Crystal; Space group; Case; Theory; Remark; Result; measured
Cd6Se2TeS3; P1; -; Stillinger-Weber (force field); -; "arithmetic mean of the Voigt and Reuss shear moduli 33.06 GPa; isotropic Young's modulus in the Voigt–Reuss–Hill (VRH) scheme 82.64 GPa; polycrystalline Poisson's ratio ν (Hill average) 0.250; polycrystalline longitudinal elastic wave velocity vl 4.293 km/s; shear sound speed (polycrystalline) 2.479 km/s; elastic Debye temperature θD 272.6 K"; -
Sc6P3TeSe2; C2/m; -; vdW-DF3-opt1; -; density of states within about 0.4 eV of the Fermi energy 0.408 states/eV per atom; -
Nb2Ir3; Immm; -; HSE06 hybrid DFT; -; elastic Debye temperature θD 372.2 K; -
Y2SnAlC; P4/mmm; -; PET-OMat-S (machine-learned potential); -; "elastic modulus C44 56.35 GPa; polycrystalline Poisson's ratio ν (Hill average) 0.286; polycrystalline longitudinal elastic wave velocity vl 5.061 km/s; shear sound speed (polycrystalline) 2.771 km/s; elastic Debye temperature θD 336.8 K"; -
MnFeNi10; C2/m; -; HSE06 hybrid DFT; -; "density of states within about 0.4 eV of the Fermi energy 0.221 states/eV per atom; spin polarization around the Fermi energy 3.78 %; maximum local spin moment 4.010 μ_B"; -
Na2SiSO6; R3; -; M11-L; doubtful; hole eff. mass (directional harmonic avg.) 7.398 m0; -
ScRhCu4; F-43m; -; r2SCAN meta-GGA; -; "electron-phonon mass enhancement parameter λ 0.298; electron MFP at 300 K 5.854 nm"; -
Hf4NbVC6; C2/m; -; optB88-vdW; -; density of states within about 0.4 eV of the Fermi energy 0.302 states/eV per atom; -
WP; I41md; -; GGA-PBEsol; -; average volume per atom 14.3 Å³ per atom; WP (Pnma): volume 14.39 Å³/atom (diffraction)
CaRh3GaGe; P-6m2; -; GGA-PBEsol; -; B0 148 GPa; -
NaLaSnO4; P4/nmm; -; GGA-PBEsol; -; elastic Debye temperature θD 345.2 K; -
ZnAlNO; Pmc21; -; r2SCAN meta-GGA; -; "lattice constant a 3.146 Å; cell parameter along the b axis 5.514 Å; cell length c 5.085 Å; crystal density 4.607 g/cc; average nearest-neighbor distance 1.863 Å"; -
IrNi2Ge4; R-3m; -; GGA-PBEsol; -; average volume per atom 15.0 Å³ per atom; -
Zr2PdAu3; P4mm; -; AM05; -; density of states within about 0.2 eV of the Fermi energy 0.444 states/eV per atom; -
TiNbWAg; Pmmm; lattice parameters set to TiNbWRu values; r2SCAN meta-GGA; -; "density of states within about 0.2 eV of the Fermi energy 0.797 states/eV per atom; mean Fermi speed 4.105 10⁵ m/s; directionally averaged bare plasma frequency 5.378 eV; directionally averaged resistivity–mean free path product 8.516 10⁻¹⁶ Ω m²"; -
Cd3TeS2; C2; -; r²SCAN+rVV10; -; formation energy per atom -0.63 eV per atom; -
LaSc2Ga3; P4/mmm; ε_biax = -0.8% in the (001) plane; r2SCAN meta-GGA; -; out-of-plane strain ε⊥ for the (001) orientation 0.775 %; -
CV2; P-3m1; [11-20] axis strained by +2.4%, remaining dimensions unchanged; HISS; -; lowest optical phonon frequency at Γ (imaginary shown as negative) 126.9 cm^-1; -
Ti5VNiPd; Pmm2; +4.5% biaxial strain in the (100) plane; GGA-PBEsol; without LO-TO splitting; highest-frequency Γ mode without LO–TO splitting 322 cm^-1; -
CaPbScIn; F-43m; -; PET-OMAD-S (machine-learned potential); -; "arithmetic mean of the Voigt and Reuss shear moduli 10.31 GPa; isotropic Young's modulus in the Voigt–Reuss–Hill (VRH) scheme 28.88 GPa; elastic modulus C11 50.04 GPa; elastic modulus C12 47.55 GPa; elastic modulus C44 28.68 GPa; polycrystalline Poisson's ratio ν (Hill average) 0.401"; -
ZrNiSi2; P4/nmm; lattice parameters set to TiNiSi2 values; r2SCAN meta-GGA; -; "phonon-induced electrical resistivity parallel to the basal plane at 300 K 14.47 uOhm cm; c-axis electron-phonon resistivity at 300 K 25.80 uOhm cm; electron-phonon mass enhancement parameter λ 0.258; electron MFP at 300 K 8.522 nm"; -
La2Pd2GeAs; P-6m2; at 1 GPa; HSE06 hybrid DFT; -; average volume per atom 22.5 Å³ per atom; -
BCl3; P63/m; -; PBEsol+D3(BJ); without LO-TO splitting; highest-frequency Γ mode without LO–TO splitting 927 cm^-1; -
Ca2RhAl3; R-3m; -; MACE-MPA-0 (machine-learned potential); -; average volume per atom 19.9 Å³ per atom; -